Calculated properties

[PBEsol] Ni3MnFe (Cmcm): average volume per atom = 11.1 A^3/atom
[HSE06] SrCa2Cr3Ni3P6 (F222), at 9 GPa: average DOS within approximately ±0.4 eV of the Fermi level = 0.303 states/eV per atom
[GW (G0W0 from PBE)] Pd2BaS4 (P21/m), biaxially strained by -0.8% in the (001) plane: computed minimum direct energy gap = 1.661 eV
[MACE-MPA-0 (machine-learned potential)] AlRuBi2O6 (R-3m): average volume per atom = 12.6 A^3/atom
[LDA] Ag2Pd3 (P4/mmm): computed E_gap = 0.00 eV
[LDA] AgNa2CsO2 (I4/mmm): average volume per atom = 17.6 A^3/atom
[vdW-DF2] Tl2BeGeTe4 (I-42m), I-42m ordering, 33% unlike pairs (remark: doubtful: it includes the strain energy of another functional's geometry): formation energy per atom = -0.15 eV per atom
[HSE12] LaBr3 (R-3): computed minimum direct energy gap = 5.830 eV, direction-averaged hole mass mh (harmonic mean) = 1.530 m_0; vs experiment: LaBr3 (P63/m): band gap 5.9 eV
[r²SCAN] Sn4Ge10SiC (P1): average volume per atom = 23.8 A^3/atom
[r²SCAN] Hf2PtSi2 (C2/m): ⟨d⟩ from the Pt site to its 4 NNs = 2.442 Å
[PBEsol] AuIr5 (Cmmm), biaxially strained by +2% in the (100) plane: average DOS within approximately ±0.2 eV of the Fermi level = 1.324 states/eV per atom, E_strain = 17.93 meV/atom, avg. in-plane stress (+ = tension) = 9.494 GPa
[r²SCAN] NpCl3 (P63/m), uniaxial strain ε = +1.5% along [0001]: maximum atom-resolved spin moment = 3.963 Bohr magnetons, median of the optical transition energies = 8.588 eV, E_strain = 0.752 meV/atom, axial stress under uniaxial loading (tensile positive) = 0.690 GPa
[mBEEF] La2Pd4GaAl3 (P-4m2) (remark: doubtful): average DOS within approximately ±0.2 eV of the Fermi level = 0.705 states/eV per atom
[r²SCAN] HgRb2Cs2Sb2 (R-3m): θD from elastic constants = 90.70 K
[HSE06+D3(BJ)] 1T-TiSe2 (P-3m1): average DOS within approximately ±0.2 eV of the Fermi level = 0.084 states/eV per atom
[HSE06+D3(BJ)] tetragonal SnO, uniaxial strain ε = -2.4% along [110]: computed E_gap = 0.00 eV; vs experiment: unstrained SnO (P4/nmm): band gap 0.7 eV
[r²SCAN] Zr4HfSiN2 (P-6m2), +1.2% biaxial strain in the (0001) plane: average DOS within approximately ±0.2 eV of the Fermi level = 0.596 states/eV per atom, E_strain = 4.274 meV/atom, avg. in-plane stress (+ = tension) = 3.356 GPa
[MACE-MPA-0 (machine-learned potential)] Mg3Y4Sn (R-3m): average volume per atom = 27.1 A^3/atom
[r²SCAN] Al4AgCo2Ir (R-3m): average DOS within approximately ±0.2 eV of the Fermi level = 0.657 states/eV per atom
[r²SCAN] SrLi2Na2P2 (R-3m): me* = 0.42 m_0
[r²SCAN+D3(BJ)-ATM] Rb2Li4Ac2BiSb3 (Cm) (remark: doubtful: it includes the strain energy of another functional's geometry): formation energy per atom = -0.95 eV per atom
[PBEsol] RuTiSi (Pnma), uniaxial strain ε = +1% along [010] (remark: doubtful: the average over energy may be far from the value at the Fermi level itself, and can even change the other way): average DOS within approximately ±0.4 eV of the Fermi level = 0.578 states/eV per atom
[PET-OMat-S (machine-learned potential)] Cr2As (Fm-3m) (remark: not the ground state): arithmetic mean of the Voigt and Reuss shear moduli = 50.08 GPa, Young's modulus E in the Hill approximation = 131.7 GPa, Γ-point frequency of the computational cell's topmost phonon branch = 297.9 cm^-1, isotropic Poisson ratio (VRH) = 0.315, aggregate compressional wave velocity VP = 5.418 km s⁻¹, polycrystalline transverse sound velocity = 2.818 km s⁻¹
[r²SCAN+D3(BJ)] Ti2HfTe6 (P-31c): formation energy per atom = -0.88 eV per atom